formula & space group & system & theory & result & expt. \\
\hline
Sr6ZrO8 & Fm-3m & - & G0W0 with spin-orbit coupling & calculated VBM–CBM gap 6.00 eV & - \\
BaSrMgAs2 & Cmc21 & - & derived from diffusion Monte Carlo on cohesion (with LDA's fixed nodes) and from the RPA on formation and cohesion (on r2SCAN's orbitals) & cohesive-energy deficit in the random-phase approximation (RPA) 0.12 eV/atom & - \\
ScTcGa & Imma & - & r2SCAN & density 7.03 g/cc; E_hull (compound itself excluded from the hull) -15 meV/atom; cohesive energy 4.91 eV/atom; total density of states (TDOS) at EF 0.72 per eV per atom & - \\
chromium(III) tantalate & I41md & - & r2SCAN & formation energy from the elements -2.83 eV/atom & - \\
nido-pentaborane & I4mm & - & diffusion Monte Carlo on cohesion (with LDA's fixed nodes, against r2SCAN) & change in cohesive energy on going from DFT to diffusion QMC -0.04 eV/atom & - \\
Ag2GaBO4 & I-4 & - & r2SCAN & calculated VBM–CBM gap 0.91 eV & - \\
AlTiN2 & P4/mmm & - & r2SCAN & bulk modulus B0 279 GPa & - \\
CuMn2S4 & Fd-3m & - & r2SCAN & volume 17.3 Å^3/atom & - \\
Ca3N2 & Ia-3 & - & diffusion Monte Carlo on cohesion (with LDA's fixed nodes, against r2SCAN) & change in cohesive energy on going from DFT to diffusion QMC -0.27 eV/atom & - \\
Sr2EuSbO6 & P21/c & - & r2SCAN & shear modulus 65 GPa; E 169 GPa & - \\
Sc2TiN3 & P-3m1 & - & r2SCAN & shear modulus 186 GPa; E 444 GPa & - \\
FeTaTe3 & P21/m & - & r2SCAN+rVV10 & bulk modulus B0 29 GPa & - \\
TeCl & C2/m & - & the RPA on formation and cohesion (on r2SCAN's orbitals) & atomisation energy per atom within the random phase approximation (RPA) 2.08 eV/atom; RPA formation energy -0.39 eV/atom & - \\
Ba3MgO4 & Amm2 & - & HSE06 & calculated VBM–CBM gap 2.81 eV & - \\
Ga2AlAsTe3 & Cm & - & r2SCAN+rVV10 & volume 28.4 Å^3/atom & - \\
sodium aluminum hydroxycarbonate & Imma & - & r2SCAN & volume 9.7 Å^3/atom & volume = 9.84 Å³/atom (diffraction) \\
Lu2Sn2O7 & Fd-3m & - & TASK & calculated direct–fundamental bandgap difference (TASK) 0.00 eV & - \\
Pr2Mn3CoGe4 & P-4m2 & - & r2SCAN & formation energy from the elements -0.59 eV/atom & - \\
Ba3Fe2O6 & I4/mmm & - & DFT (HSE06) & HSE06 band gap before the G0W0 quasiparticle correction 3.02 eV & - \\
Na2HgGeSe4 & I-42m & - & r2SCAN & calculated VBM–CBM gap 1.44 eV & - \\
ordered Ba0.75Sr0.25I2 & Pm & - & r2SCAN & shear modulus 8 GPa; E 22 GPa & - \\
LiAlSi & F-43m & - & the relaxation of a second structure type (r2SCAN) & DFT energy gap difference (ZrBeSi-type minus starting phase) -0.31 eV; volume difference of the ZrBeSi-type polymorph relative to the original structure -8.2 % & - \\
CoGa2O4 & Fd-3m & - & derived from the RPA on the spins' coupling (on r2SCAN+U's orbitals) & RPA energy of the ferromagnetic state relative to the most stable antiparallel order 6.6 meV per magnetic atom & - \\
Zr2MnFe3 & R-3m & (21-31) facet & r2SCAN & surface energy 2.43 J/m² & - \\